DFT results

When tetragonal Ir₃Pd₃Ta₂Mg₄ (#123) is calculated with HSE12s, the volume is 15.4 Å³ per atom.
We ran r²SCAN+rVV10 on rhombohedral WMn₃O₆ (#148) (remark: not the ground state) and found that its volume is 11.7 Å³ per atom. When it is measured, the volume is 11.96 Å³/atom (diffraction).